Calculated properties

Formula, Symmetry, Case, Functional, Remark, Result, experimental value
HfZrTiN3, P3m1, -, GGA-PBE, -, DOS within ~0.4 eV of E_F 0.337 states/eV per atom, -
tungsten disulphide, -, 2D slab, r²SCAN, -, ionization potential 5.94 eV, -
MgCuO2, I41/amd, "(0 0 1)-oriented surface, film thickness 9.1 Å", PW91, -, DOS within ~0.2 eV of E_F 0.374 states/eV per atom, -
NiPtCo2Al8, P422, -, r²SCAN, -, calculated band gap 0.00 eV, -
melonite (nickel ditelluride), -, "(10-10)-oriented surface, film thickness 6.6 Å", LDA, -, calculated band gap 0.00 eV, "bulk NiTe2 (P-3m1): band gap = 0 eV (a metal, no gap)"
SnSi4Ge5, Cm, "neutral Si-on-Ge antisite (site 3 of 5), 30-atom cell, from the pure elements", PET-OMat-S (machine-learned potential), -, formation energy 0.01 eV, -
rock-salt titanium mononitride, Fm-3m, -, RPBE, doubtful: it includes the strain energy of another functional's geometry, formation energy per atom -1.76 eV per atom, "formation enthalpy = -338 kJ/mol (cubic, 298 K)"
potassium trifluorozincate fluoroperovskite, -, "point defect Cd_Zn, substituted fraction x = 1/8", GGA-PBE, -, calculated widest gap in the density of states around E_F 3.556 eV; calculated energy separation between the highest filled and lowest empty states 3.556 eV, -
anatase titania, -, "(1 1 0)-oriented surface, film thickness 6.7 Å", GLLB-SC, -, calculated min. direct gap 4.351 eV, "bulk TiO2 (anatase, I41/amd): smallest direct gap = 3.5 eV"
pyrite-type platinum diantimonide, Pa-3, "point defect Co_Pt, substituted fraction x = 1/8", r²SCAN, -, a-axis lattice constant 6.469 Å; mean distance between the dopant and its 6 nearest neighbours 2.578 Å; change in average atomic volume -1.514 %, -
NbWSe3Te, P3m1, "Bi substituting for W, 1 in 4", rVV10, -, a-axis lattice constant 3.605 Å; c lattice constant 13.19 Å; mean distance between the dopant and its 6 nearest neighbours 2.847 Å; change in average atomic volume 5.721 %, -
WCoB, Pnma, "(0 0 1)-oriented surface, film thickness 6.6 Å", SevenNet-0 (machine-learned potential), -, E_surf 3.87 J m-2, -
Mo3Al, Immm, "(010) surface, 8.8 Å film", LDA, doubtful: it includes the strain energy of another functional's geometry, E_surf 2.76 J m-2, -
beta-NaFeO2-type magnesium silicon nitride, -, "(0 1 0)-oriented surface, film thickness 6.5 Å", GGA-PBE, -, ionization potential 5.39 eV, -
manganese bismuth, P63/mmc, -, GGA-PBEsol, -, magnetic moment per atom 1.67 Bohr magnetons per atom, "net moment = 2.05 μB/atom (at 5 K, by magnetometry, on a single crystal)"
Ta2O5, Cmmm, "(010) surface, 19.7 Å film", vdW-DF-cx, doubtful: it includes the strain energy of another functional's geometry, E_surf 0.96 J m-2, -
GaAlAsBi, R3m, "(11-20)-oriented surface, film thickness 8.4 Å", LDA, -, nearest-neighbor distance averaged over all atoms 2.504 Å; separation of the film's two opposite outermost atomic planes 7.472 Å; minimum nearest-neighbour distance 2.429 Å, -
skippenite (Bi2Se2Te), R-3m, "sheet, 1 layer", HSE06@PBE, -, ionization potential 6.22 eV, -
MgHf2N3I, P4/mmm, "(1 1 0)-oriented surface, film thickness 11.2 Å", GGA-PBEsol, -, work function 4.86 eV, -
PbPTe3, R-3, "2D slab, 2-layer slab", r2SCAN+rVV10, -, ionization potential 5.32 eV, -
Fe3Ni2, Fmmm, -, EAM (force field), -, wavenumber of the lowest-lying optical phonon at the Brillouin zone centre (negative if imaginary) -26.45 cm⁻¹, -
ordered NiGe0.5Si0.5, P21/m, "(0 0 1)-oriented surface, film thickness 5.7 Å", GGA-PBEsol, -, nearest-neighbor distance averaged over all atoms 2.279 Å; separation of the film's two opposite outermost atomic planes 4.415 Å; minimum nearest-neighbour distance 2.248 Å, -
rock-salt strontia, Fm-3m, "(0 0 1)-oriented surface, film thickness 15.6 Å", GGA-PBE, -, electron affinity 1.14 eV, SrO (Fm-3m): electron affinity = 1 eV
WNb2, P-3m1, "point defect Ta_W, in-plane biaxial strain of +1%, (0001) orientation (pseudocubic {111}), 1-in-9 substitution", r2SCAN+rVV10, -, DOS within ~0.4 eV of E_F 0.898 states/eV per atom, -